Computed values

Crystal & Space group & System & Method & Result & observed \\
\hline
Na2SrPbCl6 (sodium strontium lead chloride) & R3 & - & MVS & computed smallest direct gap 4.998 eV & - \\
CaMg2Sb2 (calcium magnesium antimonide) & P-3m1 & uniaxial strain ε = +0.5% along [11-20] & revPBE0 & computed smallest direct gap 2.684 eV & - \\
YSc2AlN4 (yttrium scandium aluminum nitride) & Cmmm & +1.2% biaxial strain parallel to (010) & HSE06 & computed smallest direct gap 1.264 eV & - \\
Ga2Al3P5 & R3m & - & PBEsol & computed smallest direct gap 1.933 eV & - \\
Cd3Se2Te & P3m1 & -1.5% biaxial strain parallel to (0001) & HSE06 & computed smallest direct gap 0.911 eV; energy difference ΔE with respect to the unstrained lattice 3.519 meV atom⁻¹; average in-plane stress (σ_xx + σ_yy)/2 (tensile > 0) -1.225 GPa & - \\
zincblende magnesium selenide & - & +2.4% shear deformation between [001] and [110] & PBEsol & computed smallest direct gap 2.438 eV & unstrained MgSe (zinc blende, F-43m): band gap 4.05 eV (300 K) \\
MgCdSe2 (magnesium cadmium selenide) & R3m & - & AM05 & computed smallest direct gap 1.146 eV & - \\
HfZrPtS6 (hafnium zirconium platinum sulfide) & P3m1 & - & HSEsol & computed smallest direct gap 1.922 eV & - \\
CuAgAl2C2O2Cl8 & P1 & uniaxial strain ε = -0.75% along [010] & DD-RSH-CAM & computed smallest direct gap 8.381 eV & - \\
Al2Se5 (aluminum selenide) & I4/m & -0.5% biaxial strain parallel to (001) & HISS & computed smallest direct gap 2.841 eV & - \\
strontium hafnate & R-3 & - & AM05 & computed smallest direct gap 4.745 eV & SrHfO3 (Pnma): band gap 6.1 eV (film, spectroscopic ellipsometry) \\
InGaB2N4 & Amm2 & - & WC & computed smallest direct gap 1.857 eV & - \\
CsRbGeBr4 & I4mm & +1% biaxial strain in the (110) plane & GW (G₀W₀@r²SCAN) & computed smallest direct gap 2.280 eV & - \\
Mg2CdZnO4 & P-4m2 & - & r2SCAN & computed smallest direct gap 1.840 eV & - \\
InGaScP3 (indium gallium scandium phosphide) & P63mc & - & HSE06 & computed smallest direct gap 1.687 eV; harmonic average of the effective mass of holes over crystal directions 0.369 m₀ & - \\
ZrSiC2 & P3m1 & +2.4% biaxial strain in the (0001) plane, other dimensions held & QSGW & computed smallest direct gap 1.562 eV & - \\